Calculated properties

Task: estimate the GAM result for monoclinic Y2OS2 [P21/c, monoclinic] (remark: doubtful: it includes the strain energy of another functional's geometry).
Answer: ΔE_f -2.20 eV per atom

Task: estimate the r²SCAN result for monoclinic Ta4W3Mo4 [C2/m, monoclinic].
Answer: lattice constant a 28.70 Å, lattice parameter b 4.510 Å, lattice parameter c 2.799 Å, ρ_calc 15.24 g/cm^3, average nearest-neighbor distance 2.746 Å and β (conventional cell) 93.44 deg

Task: estimate the PBEsol result for orthorhombic InAlO3(1 0 0) [Pnma, orthorhombic] (5.2 Å slab).
Answer: valence band maximum below the vacuum level 6.41 eV

Task: estimate the HSE06 result for a Hg dopant on an Al site (site 2 of 2) in D022 NbAl3 (1 in every 27 substituted).
Answer: mean density of states in a window of roughly ±0.4 eV centred on E_F 0.179 states/eV per atom

Task: estimate the r²SCAN result for a P dopant on an O site (5-fold site) in hexagonal Ca5Ir3O12 [P-62m, hexagonal] (1 in every 24 substituted).
Answer: lattice parameter c 3.225 Å, average distance from the dopant site to its nearest neighbor 2.096 Å and volumetric strain based on volume per atom 3.983 %

Task: estimate the r2SCAN+D3(BJ) result for a neutral Ti-on-Al antisite in trigonal BaAl2Ti2O8 [P-3, trigonal] (26-atom host supercell).
Answer: total spin magnetic moment of the cell 1 Bohr magnetons and largest on-site spin moment 0.330 Bohr magnetons

Q: What does r2SCAN+D3(BJ) give for Pt2S3Te [P1]?
A: The volume is 20.0 Å³ per atom.

Q: What does DD-r2SCANH give for a P dopant on a C site in monoclinic PbCO2Cl [C2/m, monoclinic] (1 in every 8 substituted) (remark: doubtful: the cell's symmetry or starting geometry may have kept it from a lower structure)?
A: The computed largest gap near E_F is 2.867 eV, the computed ε(lowest unoccupied) − ε(highest occupied) is 2.867 eV and the largest on-site spin moment is 0.093 Bohr magnetons.

Task: estimate the r²SCAN result for a neutral Ta-on-W antisite (site 4 of 6) in TaNbW14 [Cmmm] (32-atom cell).
Answer: mean density of states in a window of roughly ±0.4 eV centred on E_F 0.367 states/eV per atom

Task: estimate the PBEsol result for a neutral Cu-on-Al antisite in tetragonal Au7CuAl2 [I4/mmm, tetragonal] (30-atom supercell, referenced to the pure elements).
Answer: energy of formation 1.26 eV

Task: estimate the r²SCAN result for a (110) film of PtAg3Zn4 (about 8 Å thick, with Cu for the outermost Ag).
Answer: mean density of states in a window of roughly ±0.2 eV centred on E_F 0.296 states/eV per atom

Task: estimate the PBEsol result for monoclinic Sr2ScRuO6 [C2/m, monoclinic] (remark: not the ground state; doubtful: the moment doesn't fit the electron count, so bands are partly filled on this k-mesh).
Answer: mean density of states in a window of roughly ±0.4 eV centred on E_F 0.260 states/eV per atom, spin polarization near the Fermi level 33.77 % and largest on-site spin moment 1.531 Bohr magnetons
Measurements on Sr2ScRuO6 (P21/c) find an ordered moment of 1.97 μB (for Ru, 3 K, neutron powder diffraction).

Q: What does OFR2 give for orthorhombic Ta4Pd(0 1 0) [Fmmm, orthorhombic] (9.0 Å slab)?
A: The E_vac − E_F is 4.61 eV.

Task: estimate the r²SCAN result for monoclinic Pb2CdO2I2 [C2/m, monoclinic] (remark: doubtful: it includes the strain energy of another functional's geometry).
Answer: ΔE_f -1.16 eV per atom

Q: What does GAM give for monoclinic Pb5STe4(1 0 0) [C2/m, monoclinic] (12.9 Å slab)?
A: The computed E_g^dir is 1.053 eV.

Task: estimate the r²SCAN result for monoclinic W11Mo5 [Pm, monoclinic].
Answer: mean density of states in a window of roughly ±0.4 eV centred on E_F 0.477 states/eV per atom